KMnP (P4/nmm), +3% biaxial strain in the (001) plane
functional: PBE
remark: not the ground state
unit-cell parameter a: 3.908 Å
c-axis length: 10.48 Å
D_calc: 2.594 g/cm³
average nearest-neighbor distance ⟨dNN⟩: 2.637 Å
min. Mn–1NN distance: 2.288 Å
largest Mn–ligand distance in the first coordination shell: 2.288 Å
experiment: unstrained KMnP (P4/nmm): a = 4.275, c = 7.668 Å (diffraction)

B2 TiPt (Pm-3m)
functional: PW91
atomic volume: 16.1 Å³/atom
experiment: volume = 16.26 Å³/atom (diffraction)

BiRuAl2O6 (#146)
functional: LAK
total magnetic moment per atom: 0.10 μB per atom

MgGaAlO4 (#74), +1.5% biaxial strain parallel to (001)
functional: AM05
effective mass of electrons: 0.32 m_e

HfSnS2Se2 (#8), +0.8% biaxial strain parallel to (001)
functional: MACE-MPA-0 (machine-learned potential)
strain-induced change in total energy: 0.746 meV per atom
average in-plane stress (tensile positive): 0.575 GPa

TiNbN2 (#123), +0.5% uniaxial strain parallel to [110]
functional: PBE
atomic volume: 10.2 Å³/atom

ordered W0.25Mo0.75O3 (#6), under +1.5% shear between [010] and [100]
functional: LDA
effective mass of electrons: 0.84 m_e

La2TiVO6 (#225)
functional: r²SCAN
atomic volume: 12.1 Å³/atom